Simulation summary

Formula	Space group	Theory	Result	experiment
HP-Bi2O3	P31c	r2SCAN meta-GGA	B<sub>0</sub> 42 GPa	bulk modulus = 32.8 GPa (equation of state from high-pressure diffraction)
CaInGaO4	Pnma	HSE06 hybrid DFT	calculated bandgap 4.15 eV	-